First-principles data

crystal; symmetry; case; functional; remark; result; measured
Pt₂MnGa; Fm3̄m; cell parameters taken from Ni₂MnGa; DFT-PBEsol; -; "density of states within about 0.2 eV of the Fermi energy 0.584 states/eV per atom; average vF 4.660 10⁵ m/s; DOS spin polarization near EF -33.96 %; largest on-site spin moment 3.207 Bohr magnetons"; -
CoNiPt₂; Pmmm; Pmmm ordering, 17% unlike pairs; DFT-PBEsol; -; total magnetic moment per atom 0.81 μ_B/atom; -
Rb₂TeAt₆; I4/m; -; PET-MAD-S 1.6 (machine-learned potential); without LO-TO splitting; highest phonon wavenumber at q = 0 (without LO–TO splitting) 133 cm⁻¹; -
Al₄BP₅; I4̄m2; -; DFT-PBEsol; -; electron band mass 0.37 m₀; -
boron monoselenide (BSe); R3̄m; under 1 GPa; rev-vdW-DF2; -; electron band mass 0.32 m₀; -
Sr₃PtAl₂InGe₂; Amm2; -; PET-OMAD-S (machine-learned potential); -; bulk elastic modulus 59 GPa; -
In₂AlSb₃; I4/mmm; -; BLYP; -; density of states within about 0.2 eV of the Fermi energy 0.613 states/eV per atom; -
Nb₂VCr₂N₅; R3m; -; DFT-r2SCAN; doubtful: it includes the strain energy of another functional's geometry; E_form -0.95 eV atom⁻¹; -
SnZnSe₂; I4̄2d; -; DFT (LDA); -; calculated Eg^dir 0.778 eV; -
Ta₃Zr₃VBi₂; P6̄2m; -; DFT-HSE06; -; E_form -0.15 eV atom⁻¹; -
UNi₂Si₂; P4/nmm; -; PET-OMat-S (machine-learned potential); -; bulk elastic modulus 147 GPa; -
NaLi₂MoF₆; R3̄; -; DFT-r2SCAN; -; volume 11.8 Å³ per atom; -
Zr2Si3C5; I-4m2; -; MACE-MPA-0 (machine-learned potential); without LO-TO splitting; highest phonon wavenumber at q = 0 (without LO–TO splitting) 697 cm⁻¹; -
InAl₅As₃P₃; P3m1; -; SOGGA11-X; -; volume 22.6 Å³ per atom; -
La2Ni4GaAl3; P-4m2; -; DFT-r2SCAN; without LO-TO splitting; highest phonon wavenumber at q = 0 (without LO–TO splitting) 324 cm⁻¹; -
HgCoC₄N₄Se₄; I4̄; (001)-plane biaxial strain: +1.6%; HISS; -; electron band mass 6.67 m₀; -
FeCo₂Ni; I4/mmm; -; EAM (force field); -; "GH 56.18 GPa; E_VRH 151.1 GPa; stiffness matrix element C11 195.6 GPa; stiffness matrix element C12 140.1 GPa; stiffness matrix element C13 150.2 GPa; stiffness matrix element C33 183.6 GPa"; -
anatase titanium dioxide; -; -; rSCAN; doubtful: it includes the strain energy of another functional's geometry; total energy with respect to the Pbcn structure -7.83 meV per atom; -
KTlHg₂Sb₂; P3̄m1; -; vdW-DF2; -; calculated band gap Eg 0.00 eV; -
bismuth antimonate (BiSbO₄); Cmc2₁; -; DFT-r2SCAN; -; volume 13.3 Å³ per atom; BiSbO4 (C2/c): volume 12.86 Å³/atom (293 K, diffraction)
Y₂Pt₃PdAl₂; P3m1; -; HSE12s; -; calculated band gap Eg 0.00 eV; -
CdNbF₆; Fm3̄m; cell parameters taken from PbNbF₆; MS1; doubtful: the average over energy may be far from the value at the Fermi level itself, and can even change the other way; density of states within about 0.2 eV of the Fermi energy 1.595 states/eV per atom; -
Sr₂CrTaO₆; P4/mbm; ferromagnetic (100) sheets with alternating magnetization; B1WC; -; total magnetic moment per atom 0.00 μ_B/atom; -
rutile VO2; P42/mnm; -1.5% uniaxial strain along [110]; MACE-MPA-0 (machine-learned potential); -; "strain-induced change in total energy 2.178 meV per atom; stress along the uniaxial loading direction (positive for tension) -4.550 GPa"; -